Calculated properties

HSE06+D3 predicts that chalcopyrite BeSiSb<sub>2</sub> in I-42d has an atomic volume of 23.2 Å^3/atom. r2SCAN+U gives Ni<sub>2</sub>Mn<sub>3</sub>O<sub>8</sub> in C2/m a ΔE<sub>f</sub> of -1.67 eV atom⁻¹. Boltzmann equation in the hybrid HSE06 gives In<sub>3</sub>GeO<sub>6</sub> in Cmc2<sub>1</sub> (remark: without scattering by electrons; metallic, and in good metals electrons carry most of the heat; the lattice part leaves out scattering by electrons, so may be too high) an electronic part of the thermal conductivity (WF law, r2SCAN, 300 K) of 23.00 W m-1 K-1, a HSE06 Boltzmann-transport lattice thermal conductivity anisotropy (highest/lowest direction) at room temperature of 1.24, a lowest principal lattice thermal conductivity (LTC) at room temperature from an HSE06 phonon BTE calculation of 2.66 W m-1 K-1 and an average lattice thermal conductivity at room temperature (HSE06) of 3 W m-1 K-1. r2SCAN with the gap of HSE06, with independent particles gives BeB2C2 in Pmmn a film extinction coefficient at 248 nm of 1.71 and a film refractive index at 248 nm of 2.83. DFT (r2SCAN) gives TiMn<sub>2</sub> Laves phase a density of 6.16 g/cm³, an energy above the convex hull of competing phases of -46 meV per atom, a cohesive energy per atom of 3.85 eV atom⁻¹ and a total density of states (TDOS) at E<sub>F</sub> of 0.56 per eV per atom. HSE06 with spin-orbit coupling where it matters, at 300 K predicts that NaAlS2 in I-42d has a HSE06 hole DOS mass of 1.55 m0. hybrid DFT (HSE06) predicts that MgMo<sub>2</sub>O<sub>6</sub> in P2<sub>1</sub>/c has a calculated minimum direct band gap of 1.07 eV, a calculated band gap including spin-orbit coupling of 1.05 eV and a density of 5.20 g/cm³. r2SCAN+rVV10 gives KAg2SbSe4 in Ama2 a density of 5.08 g/cm³, an energy above the convex hull of competing phases of 97 meV per atom and a cohesive energy per atom of 2.97 eV atom⁻¹. r2SCAN+rVV10 predicts that the (100) face of HfSe<sub>2</sub>S in P2<sub>1</sub>/m has an E<sub>surf</sub> of 0.33 J m⁻². DFT (r2SCAN) predicts that Y4Bi3Te in I4/mmm has a minimum ħω_p over polarizations of 3.22 eV, an ω<sub>p</sub>,mid/ω<sub>p</sub>,max (principal values) of 1, a fraction of incident solar radiation absorbed by a flat surface of 61 %, a visible light transmittance of a film 200 nm thick of 0.00 %, a −Re(ε)/Im(ε) at a wavelength of 555 nm of 0.00 and an optical reflectance for 555 nm light of 39 %. DFT (r2SCAN) gives ZrFe3 in P63/mmc a magnetization M of 1.51 Bohr magnetons per atom. r2SCAN+rVV10 gives the (101) face of Ag<sub>2</sub>HgSiSe<sub>4</sub> in I-42m (remark: perhaps lowered by a distortion) an E<sub>surf</sub> of 0.38 J m⁻². DFT (r2SCAN) predicts that MgBe2Se3 in Cc has a bulk modulus of 67 GPa. DFT (r2SCAN) gives MnFe<sub>6</sub>Ga<sub>3</sub> in P2<sub>1</sub>/m an elastic shear modulus of 54 GPa and a Young's modulus (Y) of 142 GPa. perturbation theory for the dielectric response (r2SCAN) gives AgHg<sub>2</sub>AlTe<sub>4</sub> in I-42m an ε<sub>∞</sub> (polaron model input) of 10.50. r2SCAN, from the optical spectrum gives Hf<sub>4</sub>C<sub>3</sub> in C2/m (wavelength: 633, thickness: 10) a plasma frequency ω<sub>p</sub> of the free electrons of 3.58 eV. r2SCAN+rVV10 predicts that the (100) face of ordered Sn<sub>0.5</sub>Ge<sub>0.5</sub>O<sub>2</sub> in Cmmm has an E<sub>surf</sub> of 1.60 J m⁻². the Bethe-Salpeter equation for an X-ray absorption spectrum (on r2SCAN's bands) predicts that InGaO<sub>3</sub> II has a BSE absorption cross-section at the first O K-edge peak of 2.20 Mb. DFT (r2SCAN) gives Y<sub>3</sub>BiS<sub>6</sub> in P2<sub>1</sub>/m a ΔE<sub>f</sub> of -1.89 eV atom⁻¹. Experiment gives Ag2O (Pn-3m) a volume of 17.50 Å³/atom (diffraction). DFT (r2SCAN) predicts that cubic Ag2O in Pn-3m has an atomic volume of 17.9 Å^3/atom. ensemble Monte Carlo (on r2SCAN's valleys corrected by HSE06) gives RuAsTe in P21/c an electron velocity roll-off from the peak field E<sub>p</sub> to 2E_p of 13 %, a maximum of the electron velocity–field curve of 0.66 10⁷ cm/s, an electric field to reach 90% of the maximum electron drift velocity of 48 kV/cm, a longitudinal electron mobility (∥ E, Monte Carlo) of 190 cm² V⁻¹ s⁻¹, an electron ⟨E⟩ at 100 kV/cm of 0.159 eV and an average electron transit velocity for the first 50 nm traveled in a 100 kV/cm field of 0.75 10⁷ cm/s. DFT (r2SCAN) gives Sr<sub>5</sub>Ir<sub>6</sub>O<sub>18</sub> in Im-3 an ω<sub>p</sub>,mid/ω<sub>p</sub>,max (principal values) of 1, a fraction of incident solar radiation absorbed by a flat surface of 73 %, a visible light transmittance of a film 10 nm thick of 81 %, a −Re(ε)/Im(ε) at a wavelength of 633 nm of 0.00, an optical reflectance for 633 nm light of 11 % and a polarization-dependent reflectance difference (633 nm) of 0 points. DFT (r2SCAN) gives Zr2GaN in P63/mmc a density of 6.86 g/cm³, an energy above the convex hull of competing phases of 69 meV per atom, a cohesive energy per atom of 6.02 eV atom⁻¹ and a total density of states (TDOS) at E<sub>F</sub> of 0.31 per eV per atom. G0W0@r2SCAN gives BaIn4Te7 in Pmn21 a N<sub>v</sub>*K* (electrons, G_0W_0) of 2.1, a G0W0 electron effective mass along the lightest direction of 0.17 m0, a largest principal electron effective mass (G₀W₀) of 1.63 m0, an assured electron Fermi-surface complexity factor N<sub>v</sub>*K* at the G₀W₀ level of 2.1 and an assured DOS mass m<sub>d</sub>* for electrons from G₀W₀ of 0.66 m0. DFT (r2SCAN) gives IrCu2Ga7 in P4/mnc an elastic shear modulus of 55 GPa and a Young's modulus (Y) of 142 GPa. Boltzmann equation in r2SCAN+rVV10 predicts that Ga<sub>2</sub>Te<sub>5</sub> in I4/m has a r2SCAN BTE coherent share of κ<sub>lat</sub> at room temperature of 2.00 %, a ratio of maximum to minimum directional lattice thermal conductivity at room temperature from the Boltzmann transport equation with the r2SCAN functional of 1.68, a lattice thermal conductivity along the least conductive direction at room temperature (BTE, r2SCAN) of 2.54 W m-1 K-1, a mean fractional phonon linewidth at room temperature from r²SCAN Boltzmann transport calculations of 1.20 % and a direction-averaged lattice thermal conductivity κ<sub>L</sub> at room temperature from dispersion-corrected r2SCAN of 3.1 W m-1 K-1. Boltzmann equation in r2SCAN, with Mg's mass set to 65.4 gives ordered MgTe<sub>0.5</sub>Se<sub>0.5</sub> in R3m (temperature: 300, mass of: Mg, mass: 65.4) a share of κ<sub>lat</sub> due to interband phonon tunnelling at room temperature (r2SCAN, Boltzmann equation, mass substitution on one element) of 0.59 %, a r2SCAN BTE 4ph share of heat-carrying phonon scattering at room temperature with mass substitution on one element of 13.7 %, a phonon mean free path at 50% cumulative lattice thermal conductivity at room temperature (BTE, r2SCAN, one element's mass changed) of 76.7 nm, a κ<sub>ph</sub>,a (300 K, r2SCAN BTE, modified mass for one atomic species) of 9.98 W m-1 K-1, a κ<sub>L</sub> along b at room temperature (r2SCAN, phonon BTE, modified mass for one element) of 9.98 W m-1 K-1 and a κ<sub>ph</sub> ∥ c (300 K, phonon BTE, DFT-r2SCAN, modified mass for one element) of 8.44 W m-1 K-1. When ZnS (F-43m) is measured, the density is 4.1 g/cm³ (zinc blende, average for mineral) and the cohesive energy is 609 kJ/mol (zinc blende). DFT (r2SCAN) gives zinc-blende ZnS in F-43m a density of 4.13 g/cm³, an energy above the convex hull of competing phases of -601 meV per atom and a cohesive energy per atom of 3.18 eV atom⁻¹. DFT (r2SCAN) predicts that the (110) face of Fe<sub>5</sub>Sn<sub>2</sub>B in I4/mcm has a workfunction of 4.44 eV. r2SCAN, from the Fermi surface gives NbFeB in P-62m an average plasma frequency of 2.22 eV. HSE06+D3 gives Li<sub>3</sub>BS<sub>3</sub> in Pnma a ΔE<sub>f</sub> of -1.17 eV atom⁻¹. hybrid DFT (HSE06) predicts that Ba3CeS7 in Imm2 has a calculated band gap E<sub>g</sub> of 2.07 eV.